Crystal, Symmetry, System, Method, Calculated bandgap energy [eV], experiment
alpha-lithium oxide, -, "under biaxial strain of +1.6% in the (111) plane, other dimensions fixed", DFT (r2SCAN), 5.6, unstrained Li2O (Fm-3m): optical gap = 6.6 eV (optical absorption)
AsBGaN, "P-6m2, #187", at 0.5 GPa, HSE06+D3(BJ), 0.4, -
HT-clinoenstatite magnesium metasilicate, -, "ε_[100] = -0.5%, uniaxial", DFT (PBE), 4.6, "unstrained MgSiO3 (enstatite, Pbca): band gap = 8.8 eV (300 K, normal-incidence specular reflectance)"
GeO2Pb, "Cm, #8", at 1 GPa, HSE06@PBE, 2.2, -